Formula	Symmetry	System	Theory	Remark	Highest zone-center phonon [cm⁻¹]	experiment
MnAu$_{4}$	No. 87	-	DFT-HSE06	without LO-TO splitting	162	-
ordered CuIn$_{0.5}$Al$_{0.5}$S$_{2}$	No. 121	-4.5% [001] uniaxial strain	DFT-r2SCAN	without LO-TO splitting	449	-
Sc$_{5}$Co$_{4}$Ni	No. 123	-	DFT-r2SCAN	without LO-TO splitting	304	-
cubic copper nitride	-	-	DFT-PBEsol	without LO-TO splitting	678	Cu3N (cubic anti-ReO3, Pm-3m): highest zone-centre phonon 629.1 cm⁻¹ (film, FTIR reflectivity and transmissivity)
CsVN$_{2}$	No. 227	-	optB88-vdW	without LO-TO splitting	1015	-
K3Cu3P2	R-3m	-	WC	without LO-TO splitting	383	-
BaCaIrAgN	Imma	+0.5% biaxial strain in the (001) plane	DFT-r2SCAN	without LO-TO splitting	822	-
ScSn$_{2}$NbO$_{6}$	No. 38	-	DFT-PBEsol	without LO-TO splitting	730	-
ordered Rb$_{0.5}$Li$_{0.5}$GaS$_{2}$	No. 82	+1% (100) biaxial strain	DFT-PBEsol	without LO-TO splitting	359	-
M-type lutetium tantalate	-	-0.8% (001) biaxial strain	DFT-r2SCAN	without LO-TO splitting	831	-
Mo$_{3}$Co	No. 223	-	EAM (force field)	without LO-TO splitting	355	-
Ru2CuAl	I4/mmm	on the lattice of Pt2CuAl	DFT-PBEsol	without LO-TO splitting	305	-